First-principles data

Formula	Space group	System	experiment	Method	Remark	Result
C1 N4 Ti5	Immm	-	-	GGA-PBE	-	formation energy -1.59 eV/atom
anti-NiAs-type niobium nitride	-	-	NbN (phase not stated): formation enthalpy = -235.1 kJ/mol (298 K)	GGA-PBEsol	doubtful: it includes the strain energy of another functional's geometry	formation energy -1.36 eV/atom
Al1 Ga2 In1 O6	R3	substitutional Cd on the Al site (CdAl), 1 in 4	-	LDA	-	net spin moment of the cell 1 μB; largest spin moment on one atom 0.151 μB
Al3GaTe4	I-42m	-	-	LDA	-	formation energy -0.12 eV/atom
Pt2 Se3 Te1	P3̄m1	neutral Se monovacancy (VSe) (site 2 of 3), 36-atom cell	-	r2SCAN+rVV10	-	density of states within about 0.4 eV of the Fermi level 0.319 states/eV per atom
gallium(II) sulfide (GaS)	R3m	-	GaS (P63/mmc): volume = 21.57 Å³/atom (diffraction)	PET-OMAD-S+D3(BJ) (machine-learned potential)	-	volume 20.2 Å³/atom
MgCrO4	I41/amd	(110) surface, 4.7 Å film	-	r²SCAN	doubtful	mean distance to the nearest neighbour 1.724 Å; distance between the film's outermost nuclei 4.319 Å; shortest distance between two atoms 1.661 Å
Cd3 S1 Se1 Te1	Imm2	(010) surface, 11.1 Å film	-	PW91	-	electron affinity 4.38 eV
As1 Ga2 P1	P3m1	(112̄0) surface, 7.8 Å film	-	PBEsol+D3(BJ)	-	electron affinity 3.77 eV
Cd1 Pb1 Se1 Te1	R3m	(112̄0) surface, 8.7 Å film	-	LDA	-	ionization potential 5.27 eV
rock-salt zinc oxide	-	-	-	MACE-MPA-0+D3(BJ) (machine-learned potential)	-	highest zone-centre vibration of the computed cell 453.7 cm⁻¹
C54 titanium disilicide	-	(010) surface, 10.2 Å film	TiSi2 (Fddd): work function = 3.95 eV	GGA-PBE	-	work function 4.59 eV
lead(II) oxide (PbO)	P4/nmm	two-dimensional crystal, 4 layers	-	rVV10	-	cleavage energy 0.46 J/m2
Ga2 N1 P1	P3m1	(112̄0) surface, 5.3 Å film	-	r²SCAN	-	ionization potential 5.60 eV
In2 N3 Sc1	Cmc2₁	-	-	MACE-MPA-0 (machine-learned potential)	-	shear modulus (Hill average) 45.83 GPa; Young's modulus (Hill average) 121.1 GPa; highest zone-centre vibration of the computed cell 595.0 cm⁻¹; Poisson's ratio (Hill average) 0.322; longitudinal speed of sound in a polycrystal 5.564 km/s; transverse speed of sound in a polycrystal 2.854 km/s
N2 Nb1 V1	P6̄m2	(112̄0) surface, 8.5 Å film	-	PET-OMat-S (machine-learned potential)	-	surface energy 2.55 J/m2
cubic lithium sulfide	-	(110) surface, 6.0 Å film	-	rSCAN	-	theoretical band gap 3.53 eV
Al1 Ga1 N2	P3m1	neutral Al on the Ga site (AlGa), under +0.5% of biaxial strain in the (0001) plane, 36-atom cell, from the pure elements	-	WC	doubtful: it includes the strain energy of another functional's geometry	formation energy -1.86 eV
Ag2 Br1 I1	R3m	substitutional Se on the Br site (SeBr), 1 in 7	-	GGA-PBEsol	doubtful: the moment doesn't fit the electron count, so bands are partly filled on this k-mesh	net spin moment of the cell 0.759 μB; largest spin moment on one atom 0.127 μB
Bi2 Sb2 Se1 Te5	-	neutral Te on the Bi site (TeBi) in a sheet, 20-atom cell	-	GGA-PBEsol	doubtful	net spin moment of the cell 0.097 μB; largest spin moment on one atom 0.022 μB
tetradymite (Bi₂Te₂S)	R3̄m	-	band gap = 0.22 eV (polycrystal, from the Seebeck coefficient against temperature)	HSE	-	theoretical band gap 0.73 eV
CoRu	Cmcm	(001) surface, 5.9 Å film	-	GGA-PBEsol	-	density of states within about 0.2 eV of the Fermi level 1.244 states/eV per atom; spin polarisation near the Fermi level -17.79 %; largest spin moment on one atom 1.333 μB
3C-SiC	F-43m	Ga substituting for Si, 1 in 16	-	GGA-PBE	-	substitution energy 2.54 eV
Al3Cu	Pm-3m	-	-	r²SCAN	-	density of states within about 0.4 eV of the Fermi level 0.347 states/eV per atom; shear modulus (Hill average) 44.95 GPa; Young's modulus (Hill average) 118.1 GPa; energy of mixing from Al and Cu in the Fm-3m structure -32.84 meV/atom; Poisson's ratio (Hill average) 0.314; longitudinal speed of sound in a polycrystal 6.370 km/s
N2 S1 Zr2	C2/m	substitutional Cl on the S site (ClS), under +2.4% of biaxial strain in the (11-20) plane, 1 in 7	-	PET-MAD-S 1.6 (machine-learned potential)	-	substitution energy -0.29 eV
defect stannite zinc indium selenide	I4̄2m	(101) surface, 5.1 Å film	-	GGA-PBEsol	-	surface energy 0.35 J/m2
Al4 La1 Ti1	P6/mmm	(112̄0) surface, 4.5 Å film	-	GGA-PBEsol	-	work function 4.24 eV
C1 Hf1 Mo1 N1	P3m1	substitutional Ti on the Hf site (TiHf), 1 in 9	-	GGA-PBE	-	density of states within about 0.4 eV of the Fermi level 0.386 states/eV per atom
rock-salt lanthanum monoselenide	Fm3̄m	-	-	vdW-DF	-	density of states within about 0.4 eV of the Fermi level 0.680 states/eV per atom
Al2 As1 In2 Sb3	R3m	substitutional Cd on the In site (CdIn) (site 1 of 2), 1 in 8	-	LDA	-	substitution energy 0.35 eV
Mo1 Nb1 O8 V1	Cm	substitutional F on the O site (F_O) (site 5 of 8), 6.25% F	-	GGA-PBEsol	-	theoretical widest gap near the Fermi level 1.359 eV; theoretical gap between filled and empty levels 0.000 eV
Ge1 Si1	P3̄m1	(112̄0) surface, 7.9 Å film, hydrogen-capped	-	GGA-PBE	-	ionization potential 4.77 eV